DFT results

When C15 YIr2 is calculated with BEEF-vdW, the ΔHf is -0.81 eV per atom. As measured, it has a formation enthalpy of -178.2 kJ/mol (powder, direct synthesis calorimetry at 1473 K).

We ran r2SCAN+rVV10 on cotunnite-type thorium disulfide and found that its atomic volume is 22.4 Å³ per atom. Experimentally, it has a volume of 22.29 Å³/atom (diffraction).

When gadolinium hexaboride (Pm-3m) is calculated with GGA-PBEsol, the atomic volume is 9.8 Å³ per atom. In experiments on GdB6 (Pm-3m), the volume is 9.93 Å³/atom (diffraction).

When rubidium hexafluorozirconate (P-3m1) is calculated with HSEsol (remark: without LO-TO splitting), the ω_max(Γ) is 592 cm^-1.

We ran r²SCAN on spinel tin nitride and found that its length of lattice vector a is 9.045 angstrom. When it is measured, a = 9.037 Å (γ, spinel).

When alpha-FeP4 (P21/c) (on the r2SCAN structure) is calculated with G₀W₀@PBE, the calculated Eg is 1.14 eV. In the lab, it shows a band gap of 0.32 eV (monoclinic, 300 K, thermal gap, twice the resistivity activation energy, resistivity vs temperature).

When HgIn2Te4 (I-42m) is calculated with LAK, the polycrystalline shear modulus G is 14.0 GPa, the E_iso is 35.6 GPa, the isotropic Poisson's ratio is 0.272, the elastic tensor component C11 is 39.0 GPa, the elastic tensor component C12 is 23.7 GPa and the elastic tensor component C13 is 18.7 GPa. Measurements on it find a C11 of 43.1 GPa (defect stannite, single crystal, ultrasonic pulse superposition), a C12 of 25.4 GPa (defect stannite, single crystal, ultrasonic pulse superposition) and a C13 of 21.8 GPa (defect stannite, single crystal, ultrasonic pulse superposition).

When GaNb4S8 (F-43m) is calculated with PBE+D3, the length of lattice vector a is 9.923 angstrom. As measured, it has a = 9.987 Å (50 K, diffraction).

When Tl2Cu2SnS4 (thallium copper tin sulfide) (Ibam) is calculated with MS2, the ΔHf is -0.28 eV per atom.

When Rb3Ta2AsS11 (Cc) is calculated with r2SCAN+D4, the atomic volume is 26.3 Å³ per atom. In experiments on it, the volume is 25.67 Å³/atom (100 K, diffraction).

We ran vdW-DF3-opt2 on TaPt3 (P21/m) and found that its ΔHf is -0.73 eV per atom.

When RbY(TeO3)2 (Pnma) is calculated with r²SCAN, the calculated Eg is 3.49 eV.

When rock-salt PbSe (Fm-3m) is calculated with MS2, the elastic tensor component C33 is 137 GPa, the elastic tensor component C44 is 17.2 GPa and the elastic tensor component C66 is 17.2 GPa. As measured, it has a C44 of 16 GPa (cubic).

When CaTi2O4-type magnesium chromite is calculated with B3LYP, the elastic tensor component C33 is 366 GPa, the elastic tensor component C44 is 131 GPa and the elastic tensor component C66 is 92.3 GPa.

When rhombohedral Bi2Te3 (R-3m) is calculated with PBE+D3, the elastic tensor component C33 is 46.6 GPa, the elastic tensor component C44 is 33.6 GPa and the elastic tensor component C66 is 28.1 GPa. Measurements on Bi2Te3 (R-3m) find a C33 of 52 GPa (Brillouin scattering near the c axis), a C44 of 25 GPa (Brillouin scattering near the c axis) and a C66 of 23.35 GPa (single crystal, 300 K, sound velocity).

We ran vdW-DF2 on gamma-cesium lead iodide (Pnma) and found that its length of lattice vector a is 9.406 angstrom, its b-axis lattice constant is 12.837 angstrom and its lattice parameter c is 8.602 angstrom. Experiment gives CsPbI3 (Pnma) a = 10.434, b = 4.79, c = 17.761 Å (293 K, diffraction, on the paper's own axes).

We ran vdW-DF3-opt2 on rock salt lanthanum monosulfide (Fm-3m) (remark: without LO-TO splitting) and found that its ω_max(Γ) is 266 cm^-1.

We ran rVV10 on OsO2 (P42/mnm) and found that its spin moment per Os atom is 0.00 Bohr magnetons.

We ran HSE on Ba3InS4Cl (I4/mcm) and found that its calculated Eg is 3.91 eV.

We ran PBE0 on LiYF4 (I41/a) and found that its length of lattice vector a is 5.173 angstrom and its lattice parameter c is 10.744 angstrom. Measurements on it find a = 5.164, c = 10.741 Å (diffraction).

We ran vdW-DF3-opt2 on MnP-type nickel monosilicide (Pnma) and found that its polycrystalline shear modulus G is 82.9 GPa, its E_iso is 214 GPa, its isotropic Poisson's ratio is 0.293, its elastic tensor component C11 is 273 GPa, its elastic tensor component C12 is 166 GPa and its elastic tensor component C13 is 99.1 GPa. As measured, NiSi (Pnma) has a Young's modulus of 132 GPa (average for polycrystalline thin film).

When B1 niobium carbide is calculated with HSEsol, the zone-center TO phonon frequency is 562 cm^-1. As measured, it has a zone-centre TO phonon of 17 THz (zone-centre optical mode, TO and LO not distinguished).

When ε-iron monosilicide is calculated with vdW-DF3-opt2 (remark: without LO-TO splitting), the ω_max(Γ) is 470 cm^-1. As measured, FeSi (P213) has a highest zone-centre phonon of 436 cm⁻¹ (cubic B20, Raman scattering).

We ran GGA-PBE on ScAlO3 perovskite (Pnma) and found that its length of lattice vector a is 5.258 angstrom, its b-axis lattice constant is 7.302 angstrom and its lattice parameter c is 4.967 angstrom. Measurements on it find a = 5.231, b = 7.2, c = 4.936 Å (293 K, diffraction, on the paper's own axes).